Within MACE-MPA-0 (machine-learned potential), PbBa (Cmcm) is found to have a volume of 42.6 Å³ per atom.
Within DFT-PBE, ZrSi₅C₅Sn (P3) is found to have an energy of formation of 0.29 eV per atom.
TiGe3Si2N8 (Pm) was studied in DFT-PBEsol, where its hole mass (harmonic mean over directions) equals 1.171 m_e.
Mn₂CrSi₆ (C222) was studied in DFT-PBE, where its energy of formation equals -0.29 eV per atom.
Sc5FeN6 (P-3m1) was studied in DFT-PBE (remark: doubtful), where its energy of formation equals -1.55 eV per atom.
Ge₃Si₁₃ (Pm) ((001)-plane biaxial strain: -0.75%) was studied in DFT-PBE, where its volume equals 20.8 Å³ per atom.
Within PET-OMat-S (machine-learned potential), vacancy-ordered double perovskite Rb2TeCl6 (Fm-3m) (remark: without LO-TO splitting) is found to have a top optical phonon of 279 cm⁻¹. Measurements on it find a highest zone-centre phonon of 300 cm⁻¹ (powder, Raman).
Within rVV10, Pb₃Si₄C₃Ge₄ (R3m) is found to have a computed band gap of 0.00 eV.
Within DFT-PBE, Ru (Im-3m) is found to have a density of states within about 0.2 eV of the Fermi level of 1.876 states/eV per atom and a mean Fermi velocity of 3.810 10⁵ m/s.
ZnCdCl₄ (C2/m) (+2.4% biaxial (100) strain at constant perpendicular cell length) was studied in PBE+D3(BJ), where its energy relative to the unstrained cell equals 6.000 meV/atom and its mean in-plane stress, positive in tension equals 1.964 GPa.
Within DFT-PBEsol, NbTaLi₂O₆ (C2/m) (remark: doubtful) is found to have a mean electron mass of 3.57 electron masses.
InTlSeTe (Ima2) ((010)-plane biaxial strain: -2%) was studied in DFT-PBE, where its computed smallest direct gap equals 0.319 eV.
Ba2InNbO6 (P4/mmm) (+3% biaxial strain in the (001) plane) was studied in DFT-PBEsol, where its strain normal to the (001) plane equals -1.872 %.
VHfO₄ (Pc) was studied in DFT-PBEsol, where its density of states within about 0.4 eV of the Fermi level equals 0.359 states/eV per atom, its spin polarisation near the Fermi level equals 96.03 % and its largest spin moment on one atom equals 0.988 μB.
GeWO₅ (Pmm2) (with the lattice vectors of SnWO₅) was studied in DFT-PBE (remark: doubtful), where its density of states within about 0.4 eV of the Fermi level equals 0.130 states/eV per atom.
Al₄In₂Sb₃As₃ (Cm) was studied in DFT (r2SCAN), where its computed smallest direct gap equals 0.767 eV.
ZrHfBa₂S₆ (P-3m1) was studied in PET-MAD-S 1.6 (machine-learned potential), where its lowest optical phonon at the zone centre (negative if imaginary) equals -49.38 cm⁻¹.
HfGe₂Si₃N₈ (Pm) was studied in DFT-PBEsol, where its density equals 5.153 g/cm³, its mean distance to the nearest neighbour equals 1.779 Å, its lattice constant a equals 7.826 Å, its lattice constant b equals 3.045 Å, its lattice constant c equals 7.835 Å and its β of the conventional cell equals 116.2 °.
Within PET-OMAD-S (machine-learned potential), PbCdSTe (R3m) is found to have an energy of formation of -0.40 eV per atom.
strontium chromium rhenium oxide (Fm-3m) ((111)-plane biaxial strain: -1.5%) was studied in DFT-PBE (remark: doubtful), where its net moment equals 0.10 μB per atom. Experimentally, Sr2CrReO6 (Fm-3m) has a saturation moment per atom of 0.129 μB (film, magnetometry).
Cd₂AgCCl (Pmm2) (Pmm2 site ordering) was studied in PBE+D3(BJ) (remark: doubtful: it includes the strain energy of another functional's geometry), where its energy relative to the P4mm order equals -0.670 meV/atom.
GaSc₂YN₄ (I4/mmm) was studied in PET-OMAD-S (machine-learned potential), where its shear modulus (Hill average) equals 119.2 GPa, its Young's modulus (Hill average) equals 295.0 GPa, its elastic constant C11 equals 328.2 GPa, its elastic constant C12 equals 79.02 GPa, its elastic constant C13 equals 123.9 GPa and its elastic constant C33 equals 388.0 GPa.
PbSnZnTe3 (P3m1) was studied in rev-vdW-DF2, where its energy of formation equals -0.27 eV per atom.
Ni3Ag3In2 (R3m) (at 3 GPa) was studied in DFT (r2SCAN), where its density of states within about 0.2 eV of the Fermi level equals 0.577 states/eV per atom.
Within PBE+D3(BJ), NbPt3SSe7 (Pm) is found to have a density of states within about 0.4 eV of the Fermi level of 0.357 states/eV per atom.
Within DFT-PBE, cubic titanium carbide (-1% strain applied along the [001] axis) is found to have a computed band gap of 0.00 eV.
Within PBE+D3(BJ), PbMgO₂ (P4mm) is found to have a bulk modulus of 38 GPa.
Within DFT-PBEsol, B₃NPAs (P3m1) is found to have a volume of 10.4 Å³ per atom.
wurtzite ZnS (P63mc) (-1.5% biaxial strain in the (0001) plane, other dimensions held) was studied in SCAN, where its energy relative to the unstrained cell equals 6.421 meV/atom and its mean in-plane stress, positive in tension equals -3.144 GPa.
Mo₃TiN₄ (P-6m2) was studied in DFT-PBEsol (remark: doubtful: it includes the strain energy of another functional's geometry), where its energy of formation equals -0.88 eV per atom.
AlCuRu (F-43m) was studied in DFT-PBE (remark: doubtful), where its longitudinal speed of sound in a polycrystal equals 4.806 km/s, its transverse speed of sound in a polycrystal equals 1.343 km/s and its elastic Debye temperature equals 183.9 K.
NiCoFe₂ (Pmmm) (-0.5% strain applied along the [010] axis) was studied in DFT-PBEsol, where its density of states within about 0.2 eV of the Fermi level equals 1.095 states/eV per atom, its mean Fermi velocity equals 2.797 10⁵ m/s, its spin polarisation near the Fermi level equals -39.65 % and its largest spin moment on one atom equals 2.504 μB.